DFT results

At the PBE level, CoFe [Cmmm] (+4.5% uniaxial strain along [100], other dimensions held) shows a total magnetic moment per atom of 2.20 μB per atom. Measurements on unstrained Fe0.5Co0.5 (Pm-3m) find a saturation moment per atom of 2.42 μB (magnetization).

At the WC level, dhcp aluminium [#194] shows a cell volume per atom of 16.4 Å³ per atom. In experiments on Al (Fm-3m), the volume is 16.60 Å³/atom (diffraction).

According to SevenNet-0 (machine-learned potential), ThRu<sub>2</sub>Ge<sub>2</sub> [#139] has an enthalpy of formation of -0.72 eV atom⁻¹.

At the revPBE level, a sheet of W3S4Se2 (remark: doubtful) shows an E<sub>vac</sub> − E<sub>VBM</sub> of 5.12 eV.

According to PBE, TbMn<sub>9</sub>Si<sub>4</sub> [#140] has an enthalpy of formation of -0.38 eV atom⁻¹.

According to PBEsol, HfZrC<sub>2</sub> [#123] has a lowest q = 0 optical phonon frequency ν<sub>opt</sub> (minus sign if imaginary) of 185.7 cm-1.

At the PET-MAD-S 1.6 (machine-learned potential) level, Cd (cadmium metal) [#166] shows a cell volume per atom of 22.0 Å³ per atom. Experiment gives Cd (P63/mmc) a volume of 21.59 Å³/atom (diffraction).

According to MACE-MPA-0+D3(BJ) (machine-learned potential), Ga<sub>2</sub>Al<sub>2</sub>PSb<sub>3</sub> [#6] has a VRH shear modulus G of 29.13 GPa, a modulus of elasticity (Hill average) of 75.67 GPa, a Voigt-Reuss-Hill Poisson ratio ν<sub>VRH</sub> of 0.299, an empirical-model Hv of 4.399 GPa, a polycrystalline longitudinal sound velocity of 4.689 km s⁻¹ and a transverse sound velocity v<sub>t</sub> of the polycrystalline aggregate of 2.512 km s⁻¹.